Calculated properties

Q: What does MS2 give for TiAg2Al [Fm-3m, No. 225]?
A: The volume is 16.3 Å³ per atom.

Task: estimate the DFT (PBEsol) result for simple cubic BaBiO3 (at 2 GPa).
Answer: volume 16.3 Å³ per atom
In the lab, BaBiO3 (C2/m) at ambient pressure shows a volume of 16.51 Å³/atom (diffraction).

Q: What does optPBE-vdW give for W2Ru3Ni [Cm, No. 8]?
A: The volume is 14.4 Å³ per atom.

Q: What does MACE-MPA-0 (machine-learned potential) give for TiCuAgF8 [P3m1] (at 8 GPa)?
A: The volume is 12.5 Å³ per atom.

Task: estimate the DFT (r2SCAN) result for V4Mo3Ru2 [P-3m1, No. 164] (at 8 GPa).
Answer: volume 13.6 Å³ per atom

Q: What does SevenNet-0 (machine-learned potential) give for Al5BP6 [C2/m, No. 12]?
A: The volume is 15.3 Å³ per atom.

Q: What does hybrid DFT (HSE06) give for Ca3YPt4 [I4/mmm, No. 139] (uniaxially strained by +1.5% along [001])?
A: The volume is 21.3 Å³ per atom.

Task: estimate the DFT (PBEsol) result for TaMn4PtC2 [Immm, No. 71].
Answer: volume 10.5 Å³ per atom

Task: estimate the AM05 result for Au4Ga3P3 [P3m1, No. 156].
Answer: volume 18.6 Å³ per atom

Q: What does DFT (PBEsol) give for Gd3Pt2AuIn3 [P-62m, No. 189]?
A: The volume is 21.8 Å³ per atom.

Task: estimate the DFT (PBEsol) result for Ti3Co5Al2 [P4/mmm, No. 123] (biaxial ε∥ = +1.2%, (001) plane).
Answer: volume 12.3 Å³ per atom

Task: estimate the PET-MAD-S 1.6 (machine-learned potential) result for CsPbBr3 [P4/mbm, No. 127] (uniaxially strained by -3% along [100]).
Answer: volume 40.3 Å³ per atom
Measurements on unstrained CsPbBr3 (Pnma) find a volume of 39.66 Å³/atom (293 K, diffraction).